Calculated properties

## hexagonal close-packed Y
SCAN results
volume: 33.2 Å³ per atom
experiment: volume = 33.18 Å³/atom (diffraction)

## rhombohedral InGaS3 in #148, uniaxial [0001] strain of -1.5%
r²SCAN+D3(BJ) results
volume: 19.8 Å³ per atom

## trigonal MgCd2Te3 in #156
PBEsol results
volume: 33.9 Å³ per atom

## rhombohedral In5NP4 in #160
PBE results
volume: 24.3 Å³ per atom